| compound | space group | system | theory | remark | work function [eV] | experimental value |
|---|---|---|---|---|---|---|
| hexagonal RuRh3 (10-10) surface | P6_3/mmc | 9.3 Å film | r²SCAN+rVV10 | - | 5.14 | - |
| monoclinic CaIrB (100) surface | C2/m | 3.5 Å film | GGA-PBEsol | - | 3.97 | - |
| V4Mo | - | (0001) thin film, about 9 Å thick ({111} on the underlying cubic axes), with Nb for the outermost V | r²SCAN | - | 3.11 | - |
| monoclinic IrP2 (010) surface | P2_1/c | 14.5 Å film | r²SCAN | - | 5.10 | - |
| rhombohedral NiPtO3 (11-20) surface | R-3 | 7.7 Å film | r²SCAN | not the ground state | 6.54 | - |
| tetragonal MgGa2Al2 (100) surface | I4/mmm | 8.2 Å film | rMS-RPBEl | - | 4.22 | - |
| Hf4CoBi2 | I4/mcm | (101) surface, 11.5 Å film | vdW-DF3-opt2 | - | 3.83 | - |
| Sc2RuZn2 | I4/mmm | (101) surface, 9.4 Å film | r²SCAN | - | 3.21 | - |
| tetragonal SnTe3 (100) surface | P4/nmm | 11.0 Å film | r²SCAN | - | 4.47 | - |
| monoclinic FePt2Ni6 (001) surface | C2/m | 14.4 Å film | HSE | - | 4.71 | - |
| hexagonal VSe2 | P6_3/mmc | 2D slab, 1 layer | rVV10 | - | 5.14 | VSe2 (P-3m1): work function = 5 eV (film, 1 layer, 300 K, synchrotron photoemission) |
| hexagonal ScCo2 (10-10) surface | P6_3/mmc | 4.1 Å film | r²SCAN+rVV10 | - | 3.17 | - |
| monoclinic PtPd8Zn2 (100) surface | C2/m | 20.1 Å film | DFT-LDA | - | 4.82 | - |
| orthorhombic BaSrGe3 (001) surface | Cmcm | 6.3 Å film | GGA-PBEsol | - | 3.23 | - |
| triclinic Be2H3BO5 | P1 | 2D slab, 2 layers | DFT-LDA | doubtful | 2.51 | - |
| In8Te2Se3S3 | - | neutral In-on-Se antisite (site 2 of 3) in a sheet, 32-atom cell | HSE | doubtful: the run may have ended in a false, metastable or unconverged electronic or spin state | 4.36 | - |
| Ta5Nb2Ni6 | - | (10-11) film, about 8 Å thick (on the ordered crystal's own axes) | DFT-LDA | - | 4.55 | - |
| NbSiSb | P4/nmm | (100) surface, 9.1 Å film | r²SCAN+SOC | - | 4.38 | - |
| tetragonal CuAl5 (101) surface | P4/mmm | 13.6 Å film | HISS | - | 4.02 | - |
| D019 MoIr3 (0001) surface | - | 4.4 Å film | GGA-PBEsol | - | 5.27 | - |
| rhombohedral Ta4Mo3 (11-20) surface | R3m | 9.1 Å film | GGA-PBEsol | - | 4.69 | - |
| tetragonal Pt2AuGa2 (100) surface | P4/mbm | 11.1 Å film | r²SCAN | - | 4.95 | - |
| WTi3C4 | I4/mmm | (100) surface, 6.4 Å film | GGA-PBEsol | - | 3.87 | - |
| rhombohedral CuGePSe (11-20) surface | R3m | 5.8 Å film | DFT-LDA | - | 5.37 | - |